Computed values

ZrTiSi2 in Pmc2_1 by PET-OMat-S (machine-learned potential) => mean atomic volume 16.5 Å³ per atom
NaCl-type CsH by PET-OMat-S (machine-learned potential) => mean atomic volume 33.5 Å³ per atom [measured: volume = 32.40 Å³/atom (diffraction)]
quartz-type GeO2 by rigid-ion Morse (force field) => mean atomic volume 16.6 Å³ per atom [measured: volume = 13.54 Å³/atom (298 K, diffraction)]
CaBe2As2 in P-3m1 by PET-OMat-S+D3(BJ) (machine-learned potential) => mean atomic volume 17.1 Å³ per atom
Sr6CaLa7 in Pm by WC => mean atomic volume 40.3 Å³ per atom
SiGe in P-3m1 by PBE => mean atomic volume 22.1 Å³ per atom
Cu in Fm-3m by PBE => mean atomic volume 12.0 Å³ per atom [measured: volume = 11.83 Å³/atom (diffraction)]
fluorite-type NiSi2 by GFN1-xTB (tight binding) => mean atomic volume 15.0 Å³ per atom [measured: volume = 13.17 Å³/atom (diffraction)]